Computed values

Experimentally, GeSe (Pnma) at ambient pressure has a volume of 22.91 Å³/atom (diffraction). DFT (PBE) gives rock-salt GeSe (at 2 GPa) a volume of 22 Å³/atom.

Experimentally, unstrained Si3N4 (P63/m) has a volume of 10.42 Å³/atom (diffraction). DFT (PBEsol) predicts that β-Si3N4 ([0001] axis strained uniaxially by +0.75%) has a volume of 11 Å³/atom.

DFT (PBEsol) gives trigonal YTi2Si2 (P-3m1, no. 164) a density of states at the Fermi level of 0.764 states/eV per atom, a spin polarisation near the Fermi level of 12.76 % and a largest spin moment on one atom of 0.552 μB.

DFT (PBEsol) gives ScGaAl2O6 (R3) a hole mass (harmonic mean over directions) of 1.635 m_e.